Task: estimate the HSE06@PBE result for Sn2CdMgO6 (Cm).
Answer: calculated band gap 2.7 eV

Q: What does HSE06 give for a sheet of MnP2SnSe4S2?
A: The calculated band gap is 1.8 eV.

Task: estimate the PBE result for ZrNb3N4 (Pm-3m).
Answer: volume 11 Å³/atom

Q: What does r2SCAN give for B2NAs (P1)?
A: The N(E) within ~0.4 eV of E_F is 0.151 states/eV per atom.

Task: estimate the PBEsol result for CrTiHfN3 (I4mm).
Answer: N(E) within ~0.2 eV of E_F 0.362 states/eV per atom, spin polarization around the Fermi energy -6.08 % and maximum site-projected spin moment 1.945 μ_B

Q: What does PBEsol give for Ga4Mo2Sc (I4/mmm)?
A: The cell parameter a is 6.479 Å, the length of lattice vector c is 5.324 Å, the mass per unit volume is 7.665 g/cc, the nearest-neighbor distance averaged over all atoms is 2.624 Å and the shortest interatomic distance d_min is 2.571 Å.

Task: estimate the r2SCAN result for a Ge-for-As substitution in chalcopyrite MgSiAs2 (I-42d) (1 in every 16 substituted).
Answer: calculated largest E_g near the Fermi energy 0.735 eV and calculated energy of the lowest unoccupied state relative to the highest occupied state 0.505 eV
Experimentally, undoped MgSiAs2 (I-42d) has a band gap of 1.83 eV.

Task: estimate the PBE+D3(BJ) result for a sheet of CdI2-type TiTe2 (1L).
Answer: cleaving energy 0.6 J/m2

Q: What does PBEsol give for a sheet of ZrTe2 (P-3m1) (2-layer stack)?
A: The calculated band gap is 0.0 eV.

Task: estimate the r2SCAN+SOC result for BaSi2(11-20) (P6/mmm) (thickness t = 8.2 Å).
Answer: workfunction 3.1 eV

Task: estimate the PBEsol result for Bi3SbSeTe5(0 1 0) (Cm) (thickness t = 4.3 Å).
Answer: ionization potential (IP) 4.8 eV

Task: estimate the LDA result for ordered Zr0.5Ti0.5O2(1 0 0) (C2/m) (thickness t = 18.2 Å).
Answer: electron affinity χ 4.2 eV